Simulation summary

Q: What does PET-MAD-S 1.6 (machine-learned potential) give for SnAu₂MgBa [F222]?
A: The cell volume per atom is 25 Å³ per atom.

Task: estimate the DFT (r2SCAN) result for W₃Te₄ [P6₃/m] (uniaxial strain ∥ [11̄00]: +3%).
Answer: cell volume per atom 25 Å³ per atom

Task: estimate the hybrid DFT (HSE06) result for Li₂NaKS₂ [P4mm].
Answer: cell volume per atom 20 Å³ per atom

Task: estimate the r2SCAN+rVV10 result for vanadium disilicide [Fddd] (-1.5% isotropic strain within the (100) plane).
Answer: cell volume per atom 12 Å³ per atom
Measurements on unstrained VSi2 (P6422) find a volume of 12.82 Å³/atom (diffraction).

Q: What does DFT (PBEsol) give for ZnAgPdCa [R3m]?
A: The cell volume per atom is 20 Å³ per atom.

Q: What does PET-OMAD-S (machine-learned potential) give for zincblende magnesium selenide (under 1 GPa)?
A: The cell volume per atom is 26 Å³ per atom.

Task: estimate the DFT (PBEsol) result for MnSiAl [P4₂/mmc].
Answer: cell volume per atom 14 Å³ per atom

Q: What does SevenNet-0+D3(BJ) (machine-learned potential) give for 3R-molybdenum disulphide (uniaxial strain ∥ [112̄0]: -1.5%)?
A: The cell volume per atom is 17 Å³ per atom.
In experiments on unstrained MoS2 (R3m), the volume is 17.61 Å³/atom (diffraction).